We ran vdW-DF-cx on WMoS₄ (space group C2/m) and found that its volume per atom is 17.6 Å³/atom. We ran r²SCAN on Au5Sn (space group R32) and found that its unit-cell parameter a is 5.149 angstrom and its unit-cell parameter c is 14.44 angstrom. As measured, it has a = 5.092, c = 14.333 Å (diffraction).